Within PET-OMat-S+D3(BJ) (machine-learned potential), C$_{14}$H$_{16}$N$_{2}$Te$_{6}$ (P$\bar{1}$, no. 2) (4 GPa) is found to have a volume of 11.0 A^3/atom.
Within r2SCAN meta-GGA, BaAg2P2 (I4/mmm) is found to have a volume of 21.3 A^3/atom.
R-Nb2O5 (C2/m) was studied in GLLB-SC, where its reciprocal of the direction-averaged inverse hole effective mass equals 2.382 m_0.
Within GGA-PBEsol, Hf5Ti3Cr6 (Pm) is found to have a formation energy per atom of 0.11 eV atom⁻¹.
KScS$_{2}$ (C2, no. 5) was studied in r2SCAN meta-GGA (remark: doubtful), where its reciprocal of the direction-averaged inverse hole effective mass equals 2.679 m_0.
Within OFR2, Ni$_{3}$Cd (I4/mmm, no. 139) is found to have a theoretical bandgap energy of 0.00 eV.
When unstrained TiIr (P4/mmm) is measured, the volume is 15.21 Å³/atom (diffraction). Within HSEsol, tetragonal TiIr (-1.6% uniaxial deformation along [110]) is found to have a volume of 14.4 A^3/atom.
Within SCAN, MgZrS$_{2}$ (P6$_{3}$/mmc, no. 194) is found to have a reciprocal of the direction-averaged inverse hole effective mass of 0.401 m_0.